monoclinic ScGeO2(BO3) [No. 14] by r2SCAN → formation energy -2.70 eV/atom
cubic magnesium cobalt antimonide (MgCoSb6) [No. 201] by r²SCAN+rVV10 → formation energy -0.02 eV/atom
monoclinic Sr2YbSi3O9 [No. 15] by HSEsol → formation energy -3.18 eV/atom
KFeO2 [I-42d] by r2SCAN → formation energy -1.80 eV/atom; vs measured: KFeO2 (Pbca): formation enthalpy = -691 kJ/mol (298 K, thermochemical tables)
hexagonal tantalum cobalt boride (TaCo3B2) [No. 194] by r2SCAN → formation energy -0.38 eV/atom
orthorhombic calcium titanium selenide (CaTiSe2) [No. 59] by r2SCAN → formation energy -1.73 eV/atom
VRu3Si2 [P4/nmm] by r2SCAN → formation energy -0.64 eV/atom
cubic titanium oxide (TiO) [No. 221], non-spin-polarized by r²SCAN+U → formation energy -2.46 eV/atom; vs measured: TiO (α): formation enthalpy = -519 kJ/mol (298 K)
rhombohedral barium magnesium fluoride (Ba6MgF14) [No. 148] by r2SCAN → formation energy -4.05 eV/atom
triclinic yttrium chromium sulfide (Y2Cr3S12) [No. 2] by HSE06 → formation energy -0.99 eV/atom
orthorhombic scandium tungsten boride (ScWB4) [No. 65] by r2SCAN → formation energy -0.60 eV/atom
Ca2SiO4 [Pna21] by r2SCAN → formation energy -3.31 eV/atom; vs measured: Ca2SiO4 (orthorhombic): formation enthalpy = -2318 kJ/mol
tetragonal Ag4O(SeO4) [No. 82] by HSE06 → formation energy -0.32 eV/atom
hexagonal LiBC [No. 194] by r2SCAN → formation energy -0.45 eV/atom
WReCo2B2 [Pmn21] by r2SCAN → formation energy -0.31 eV/atom
trigonal NiAs2O6 [No. 162] by r²SCAN+U → formation energy -1.42 eV/atom
monoclinic Mn(SO4)F [No. 15] by r²SCAN+U → formation energy -1.89 eV/atom
trigonal yttrium silver palladium oxide (YAg3PdO4) [No. 143] by r2SCAN → formation energy -1.23 eV/atom
rhombohedral nickel chromium zirconium oxide (NiCr2ZrO6) [No. 146] by r²SCAN+U → formation energy -2.53 eV/atom
Mg2Os2O7 [I4122] by r2SCAN → formation energy -1.70 eV/atom
tetragonal rhodium vanadium oxide (Rh3V2O10) [No. 136] by r²SCAN+rVV10 → formation energy -1.69 eV/atom
tetragonal yttrium iron boride (YFeB) [No. 129] by r2SCAN → formation energy -0.32 eV/atom
BaMgMoO5 [P-1] by r2SCAN → formation energy -2.72 eV/atom
triclinic nickel titanium oxide (Ni3TiO5) [No. 2] by r²SCAN+U → formation energy -1.90 eV/atom